Computed values

ordered Na0.5Li0.5TaO3 (#146)
functional: SevenNet-0 (machine-learned potential)
elastic stiffness c44: 17.22 GPa
maximum zone-centre phonon frequency ω_max of the modelled cell: 761.2 1/cm
Poisson's ratio (Hill): 0.305
isotropic aggregate VP: 4.136 km s⁻¹
polycrystalline shear wave velocity: 2.192 km s⁻¹
Debye temperature from elastic wave velocities: 314.8 K

Al1 Co2 Ir1 (#71), (0 1 0) face, 4.1 Å film
functional: DFT (PBE)
E_vac − EF: 4.77 eV

InGaSe2 (Cm), sheet, 1 layer
functional: PBE+D3(BJ)
energy of cleavage: 0.29 J m-2

La1 S3 Y1 (#156)
functional: SCAN
calculated direct band gap: 2.522 eV
experimental value: La1 S3 Y1 (P21/m): band gap 2.0 eV (at an unstated temperature)

ordered AlP0.5Sb0.5 (#25)
functional: PET-OMat-S (machine-learned potential)
cell volume per atom: 25.1 Å^3/atom

Ga2Al2Se3S (P3m1)
functional: PBE+D3(BJ)
calculated largest gap near EF: 1.069 eV
calculated energy gap between occupied and unoccupied states: 1.069 eV

Bi1 Sb1 Se1 Te2 (#10), two-dimensional crystal, 3 layers
functional: PBE+D3(BJ)
energy of cleavage: 0.43 J m-2

TaRu2Al (P4/mmm), (110) surface, 8.7 Å film
functional: DFT (PBEsol)
specific surface energy: 2.67 J m-2

ordered Si1.5Ge0.5C (#44), (1 0 0) face, 4.8 Å film
functional: DFT (PBEsol)
specific surface energy: 1.82 J m-2

ordered Al0.25In0.75As (#215)
functional: DFT (PBEsol)
polycrystalline shear wave velocity: 2.373 km s⁻¹
Debye temperature from elastic wave velocities: 263.5 K

Pt2GeSi (Pm), neutral Si interstitial, 32-atom cell, from the pure elements
functional: rev-vdW-DF2
remark: doubtful: it includes the strain energy of another functional's geometry
defect formation energy: 3.95 eV

GeSi7 (Pm), Bi substituting for Ge, 1 in 4
functional: DFT-LDA
calculated energy gap between occupied and unoccupied states: 0.000 eV

LuCuAuIn (F-43m)
functional: PET-OMat-S (machine-learned potential)
ΔEf: -0.48 eV atom⁻¹

4H-SnS2, two-dimensional crystal, 3 layers
functional: HSE06@PBE
CBM depth below vacuum: 5.09 eV
experimental value: SnS2 (P-3m1): electron affinity 4.24 eV

Hg2 O4 Si1 (#70), two-dimensional crystal, 1 layer
functional: DFT-LDA
IP: 6.80 eV

Hf1 O6 Ru1 Sr2 (#87), fluorine substituting for oxygen (F_O) (6-fold site), 16.7% F
functional: BLYP
total magnetization of the cell: 1 Bohr magnetons
highest spin moment of any atom: 0.717 Bohr magnetons

Mo1 Se1 Te1, neutral tellurium-on-selenium antisite defect (Te_Se) in a sheet, 36-atom cell
functional: DFT (PBE)
remark: doubtful
CBM depth below vacuum: 4.13 eV

In2AlSb2As (P3m1), (11-20) surface, 4.4 Å film
functional: r2SCAN+rVV10
CBM depth below vacuum: 3.62 eV

Hf2Zr2C3 (R3m), neutral C vacancy (site 2 of 3), 28-atom cell
functional: DFT (PBEsol)
average nearest-neighbor outward relaxation at the defect site: 0.062 Å
maximum atomic displacement in the host lattice: 0.082 Å

GeBi2Te4 (R3m), sheet, 1 layer
functional: RPBE
remark: doubtful
CBM depth below vacuum: 4.07 eV

ordered Ba0.5Sr0.5TiO3 (#99), neutral missing oxygen atom (v_O) (site 4 of 4), 30-atom cell, from the pure elements
functional: DFT (PBEsol)
defect formation energy: 5.29 eV

monoclinic CoSb2 (P21/c), (001) surface, 5.8 Å film
functional: PET-OMat-S (machine-learned potential)
specific surface energy: 0.66 J m-2

Mo3 Nb1 S3 Se2 Te3 (#6)
functional: PBE+D3(BJ)
ΔEf: -0.67 eV atom⁻¹

Ga3 Hf5 (#193), germanium substituting for gallium (Ge_Ga), 8.33% Ge
functional: AM05
DOS near EF (about ±0.4 eV): 0.673 states/eV per atom

Bi2 Mn1 S2 Te2 (#160), two-dimensional crystal, 2 layers
functional: rev-vdW-DF2
remark: doubtful
E_vac − EF: 3.97 eV

Ca1 Hf1 Ir1 Zn1 (#216), (1 1 0) face, 9.4 Å film
functional: DFT (PBEsol)
specific surface energy: 0.91 J m-2

Janus SnSSe, two-dimensional crystal, 1 layer
functional: PBE+D3(BJ)
energy of cleavage: 0.35 J m-2

hexagonal WSi2, (0001) face, 11.1 Å film
functional: rev-vdW-DF2
remark: doubtful: it includes the strain energy of another functional's geometry
specific surface energy: 2.17 J m-2

ordered InAs0.5Sb0.5 (#156), (11-20) face, 9.1 Å film
functional: DFT (PBE)
average nearest-neighbor distance ⟨dNN⟩: 2.706 Å
height difference between the highest and lowest nuclei in the film: 7.684 Å
minimum interatomic distance: 2.636 Å

MgZnSe2 (P3m1), neutral Zn vacancy, 36-atom cell, from the pure elements
functional: DFT (PBEsol)
remark: doubtful: it includes the strain energy of another functional's geometry
defect formation energy: 3.59 eV

ordered Sc0.5Ga0.375Al0.125N (#8)
functional: DFT (PBEsol)
harmonic average of the effective mass of holes over crystal directions: 0.597 m₀

Na6 Sn2 Zn1 (#12)
functional: r2SCAN meta-GGA
a-axis length: 10.01 Å
unit-cell parameter b: 5.460 Å
cell length c: 9.318 Å
conventional unit cell angle β: 98.14 °
experimental value: a = 10.077, b = 5.473, c = 9.316 Å (single crystal, 293 K, single-crystal X-ray diffraction, on the paper's own axes)